DFT results

Q: What does DFT-PBEsol give for In₆AlAs₂P₅ in Cm, No. 8?
A: The formation energy is -0.25 eV per atom.

Task: estimate the DFT (r2SCAN) result for Pd₂AgCu₂In in P3m1, No. 156 (on the lattice of Ni2AgCu2In).
Answer: density of states within about 0.2 eV of the Fermi level 0.289 states/eV per atom

Task: estimate the rev-vdW-DF2 result for C₆H₄ClNO in P2₁, No. 4 (+2% biaxial strain in the (100) plane, other dimensions held) (remark: doubtful).
Answer: electron effective mass 4.26 electron masses

Task: estimate the r²SCAN+rVV10 result for Fe5Si in P-3m1 (remark: doubtful).
Answer: formation energy -0.17 eV per atom

Q: What does DFT (r2SCAN) give for Mo₆Ru₇ in R3̄m, No. 166?
A: The formation energy is 0.16 eV per atom.

Q: What does TPSS give for RbLiCrO₄ in P6₃, No. 173?
A: The formation energy is -1.99 eV per atom.

Q: What does r²SCANh give for paraelectric LiNbO₃?
A: The volume is 10.5 Å³ per atom.
Experiment gives it a volume of 10.29 Å³/atom (diffraction).

Task: estimate the r²SCAN+rVV10 result for AlGa₃Sn₄S₄ in Pm, No. 6.
Answer: density 4.777 g/cm³, mean distance to the nearest neighbour 2.424 Å, lattice constant a 6.118 Å, lattice constant b 3.432 Å, lattice constant c 14.03 Å and β of the conventional cell 98.08 °

Task: estimate the PBE0-1/3 result for Ag₂SnSe₂Te in Cmc2₁, No. 36 (at 1 GPa).
Answer: calculated smallest direct gap 2.129 eV

Q: What does DFT (LDA) give for Sr₂UCu₂S₅ in C2/m, No. 12?
A: The largest spin moment on one atom is 1.718 μB.

Task: estimate the HSE06+D3 result for C₄H₆Cl₁₀Si₄ in P1̄, No. 2.
Answer: lattice constant a 6.335 Å, lattice constant b 8.427 Å, lattice constant c 9.207 Å, density 1.812 g/cm³ and mean distance to the nearest neighbour 1.615 Å
In the lab, it shows a = 6.19, b = 8.397, c = 9.041 Å (single crystal, 293 K, single-crystal X-ray diffraction, on the paper's own axes).

Task: estimate the r²SCAN0 result for SrSiO3 in Pm-3m (-0.5% biaxial strain in the (001) plane).
Answer: calculated band gap 6.38 eV